Computed values

According to AM05, NbWSi4 (C2/m) has a density of states within about 0.2 eV of the Fermi level of 0.259 states/eV per atom. According to DFT (PBE), Cu (Fm-3m) has a density of states within about 0.2 eV of the Fermi level of 0.306 states/eV per atom, a mean Fermi velocity of 10.79 10⁵ m/s, a shear modulus (Hill average) of 53.23 GPa, a Young's modulus (Hill average) of 142.0 GPa, an elastic constant C11 of 179.1 GPa and an elastic constant C12 of 124.2 GPa. As measured, Cu (Fm-3m) has a shear modulus of 46 GPa (fcc), a Young's modulus of 117 GPa (hard temper), a C11 of 168.3 GPa (fcc) and a C12 of 121.6 GPa (fcc, 300 K, resonant ultrasound spectroscopy). According to PW91, Co2OS (P-6m2) (remark: doubtful) has a density of states within about 0.2 eV of the Fermi level of 0.574 states/eV per atom. According to WC, scandium monoarsenide (P63/mmc) (initial structure: wurtzite) has a density of states within about 0.2 eV of the Fermi level of 0.072 states/eV per atom. At the DFT (PBEsol) level, KLaCrO3 (Imm2) (remark: not the ground state) shows a density of states within about 0.2 eV of the Fermi level of 0.389 states/eV per atom, a spin polarisation near the Fermi level of 60.40 % and a largest spin moment on one atom of 2.190 μB. At the DFT (PBEsol) level, TaNbAsP (Imm2) (ε_biax = +1.5% in the (010) plane) (remark: doubtful) shows a density of states within about 0.2 eV of the Fermi level of 0.160 states/eV per atom. According to GFN1-xTB (tight binding), TaSi3Ge4 (P-4m2) has a density of states within about 0.2 eV of the Fermi level of 0.881 states/eV per atom, a shear modulus (Hill average) of 11.05 GPa, a Young's modulus (Hill average) of 31.64 GPa, an elastic constant C11 of 98.02 GPa, an elastic constant C12 of 51.41 GPa and an elastic constant C13 of 75.13 GPa. According to DFT (LDA), Hg3Li (P63/mmc) (remark: doubtful: it relaxed to a cell whose proportions differ from the given one's by over 8%) has a density of states within about 0.2 eV of the Fermi level of 0.255 states/eV per atom. According to RPBE, Zr2WTiSi4 (Pm) (-2.4% axial strain along [100] at fixed cross-section) has a density of states within about 0.2 eV of the Fermi level of 0.541 states/eV per atom. At the PW91 level, γ-titanium monoaluminide shows a density of states within about 0.2 eV of the Fermi level of 0.905 states/eV per atom and a mean Fermi velocity of 3.659 10⁵ m/s. According to DFT (PBE), Hg2TiO4 (I4/mmm) has a density of states within about 0.2 eV of the Fermi level of 0.051 states/eV per atom. At the DFT (LDA) level, Tl2Zn3N2Te (P6/mmm) shows a density of states within about 0.2 eV of the Fermi level of 0.103 states/eV per atom.